Simulation summary

Compound & Space group & System & Functional & Remark & Result & measured \\
\hline
orthorhombic AuPb$_2$Sn$_2$ intermetallic & Aea2, orthorhombic & (100) face, thickness t = 13.9 Å & DFT-PBE & - & E$_{surf}$ 0.39 J m-2 & - \\
(110) orthorhombic GeO$_2$ surface & C222$_1$, orthorhombic & thickness t = 4.4 Å & DFT-PBE & - & calculated min. direct gap 3.568 eV & bulk GeO2 (rutile, P42/mnm): band gap 4.6 eV (single crystal, spectroscopic ellipsometry) \\
orthorhombic Nb$_3$BC & Pmc2$_1$, orthorhombic & - & optB88-vdW & doubtful: it includes the strain energy of another functional's geometry & mixing enthalpy with respect to P4/mbm Nb$_3$B$_2$ and P4/mbm Nb$_3$C$_2$ 4.023 meV atom⁻¹ & - \\
YB6 & Pm-3m & neutral Y vacancy, 28-atom cell & DFT-PBE & - & electronic DOS in a window of about ±0.4 eV centered on the Fermi energy 0.061 states/eV per atom & - \\